Computed values

* Fe1 Mn1 O8 Sb2 (Cmmm, #65): PET-OMat-S (machine-learned potential) cell volume per atom 11.7 Å^3/atom
* Al3 As6 Ga4 N1 (R3m, #160): r2SCAN meta-GGA lattice parameter a 3.917 Å, cell parameter along the c axis 66.99 Å, D_calc 4.608 g/cm^3, mean distance to the closest neighbouring atom 2.346 Å
* Cd3 S4 Zn1 (P-43m, #215): vdW-DF3-opt1 cell volume per atom 23.5 Å^3/atom
* Ca2LuPt7P3 (I-4m2): r2SCAN meta-GGA cell volume per atom 17.3 Å^3/atom
* Cd2 Ga1 Na1 O4 (I-42m, #121): DFT-LDA calculated Eg^dir 0.984 eV
* Cu4 Ga1 Y5 (P4/mmm, #123), uniaxial [001] strain of +2.4%, laterally clamped: PET-MAD-S 1.6 (machine-learned potential) E(ε) − E(0) 4.134 meV/atom, uniaxial stress (+ tensile, − compressive) 2.559 GPa
* Al1 Pd3 (Fm-3m, #225): PBEsol+DMFT largest long-lived d-shell local moment in the paramagnetic state 0.013 μB, max. d-shell μ_inst 0.678 μB, QP mass enhancement 1.031
* Al3 Ga3 N2 P4 (P3m1, #156): r2SCAN meta-GGA cell volume per atom 16.9 Å^3/atom
* C2 Cr2 N3 V3 (R3m, #160): N12 (remark: doubtful: it includes the strain energy of another functional's geometry) heat of formation -0.45 eV/atom
* Pd5 Te1 V1 (P4/mmm, #123), -0.75% axial strain in the [001] direction: CHGNet 0.3.0 (machine-learned potential) cell volume per atom 17.2 Å^3/atom
* 3R-silver gallate: r2SCAN meta-GGA lattice parameter a 2.984 Å, cell parameter along the c axis 18.63 Å, D_calc 7.270 g/cm^3, mean distance to the closest neighbouring atom 2.020 Å; vs measured: a = 2.991, c = 18.555 Å (3-layer polytype, powder XRD)
* C18H8N4Te2 (C2/m, #12), +2% (001) biaxial strain: r2SCAN+D3(BJ) lattice parameter a 11.24 Å, lattice parameter b 19.31 Å, cell parameter along the c axis 3.328 Å, D_calc 2.486 g/cm^3, mean distance to the closest neighbouring atom 1.273 Å, shortest center-to-vertex distance in the N coordination polyhedron 1.304 Å
* BaS (barium monosulfide) (P6_3/mmc, #194): HSE06 hybrid DFT cell volume per atom 32.3 Å^3/atom; vs measured: BaS (Fm-3m): volume = 32.58 Å³/atom (diffraction)
* N (elemental nitrogen) (P4_2/mnm, #136): rev-vdW-DF2 cell parameter along the c axis 5.235 Å, D_calc 1.140 g/cm^3, mean distance to the closest neighbouring atom 1.111 Å; vs measured: N2 (cubic, Pa-3): density = 1.03 g/cm³ (20 K)
* LiAgIn2Se4 (Aem2): optB88-vdW (remark: doubtful: it includes the strain energy of another functional's geometry) heat of formation -0.61 eV/atom
* Cr1 Mn1 Ti2 Zr2 (Cmcm, #63): HISS (remark: doubtful: it relaxed to a cell whose proportions differ from the given one's by over 8%) cell volume per atom 17.0 Å^3/atom
* Au3 Ca2 Ga4 Ni1 (P-4m2, #115), +3.6% (100) biaxial strain: HSE06 hybrid DFT (remark: doubtful) density of states N(E) averaged over approximately EF ± 0.2 eV 0.388 states/eV per atom, E(ε) − E(0) 14.46 meV/atom
* Ba1 O3 Sn2 (C2/c, #15), external pressure of 1 GPa: HSE06 hybrid DFT distance from tin to the furthest atom in its first coordination sphere 2.096 Å, volumetric strain -2.354 %
* B2 Ge2 H12 N2 (P2_1/c, #14), external pressure of 1 GPa: MS-PBEl calculated Eg^dir 4.197 eV
* Cu2ZnGeSe4 (CZGeSe) (Pmn2_1, #31), -0.8% (100) biaxial strain: vdW-DF2 E(ε) − E(0) 0.917 meV/atom, average of the two in-plane principal stresses (tension taken as positive) -0.714 GPa
* Sc4GeTe3 (Pm-3m): PET-MAD-S 1.6 (machine-learned potential) cell volume per atom 24.4 Å^3/atom
* Cd3 Pb3 S1 Se5 (P3m1, #156): DFT-LDA calculated Eg^dir 0.531 eV
* Ag6 Ca1 Pb2 (P4/mmm, #123): WC cell volume per atom 21.9 Å^3/atom
* Cu4Sn (R-3m): r2SCAN meta-GGA density of states N(E) averaged over approximately EF ± 0.2 eV 0.273 states/eV per atom, VRH shear modulus G 22.86 GPa, aggregate Young's modulus Y (VRH) 64.02 GPa, elastic stiffness coefficient c11 123.2 GPa, elastic stiffness coefficient c12 90.11 GPa, elastic stiffness coefficient c13 97.79 GPa
* WN (tungsten mononitride) (Pnma, #62): rSCAN cell volume per atom 10.1 Å^3/atom; vs measured: WN (P-6m2): volume = 10.23 Å³/atom (diffraction)
* Ca1 K2 Mn2 Te4 (Cm, #8): PET-OMat-S (machine-learned potential) (remark: without LO-TO splitting) highest Γ-point phonon frequency 211 cm-1
* Cs3 Na3 Sb2 (P3m1, #156), same cell size and shape as Cs3Na3Bi2: HSE06 hybrid DFT calculated electronic band gap 0.53 eV
* Mo1 Pd7 (I4/mmm, #139): MEAM (force field) frequency of the lowest Γ-point optical mode (negative values denote imaginary frequencies) 94.19 cm-1
* Ag1 Al1 Ga1 Na1 O4 (C2, #5): DFT (PBEsol) electron effective mass m* 0.33 m₀
* Ge1 P1 Zr3 (Cm, #8), Cm ordered phase, 50% dissimilar pairs: HSE06 hybrid DFT calculated electronic band gap 0.00 eV
* Co1 O1 Sc2 (R-3m, #166), -2% axial strain in the [0001] direction: HSEsol calculated electronic band gap 0.00 eV
* Au3 Cu1 La2 Pb4 (P-4m2, #115), same cell size and shape as La2CuAu3Sn4: DFT-LDA (remark: doubtful) density of states N(E) averaged over approximately EF ± 0.2 eV 0.363 states/eV per atom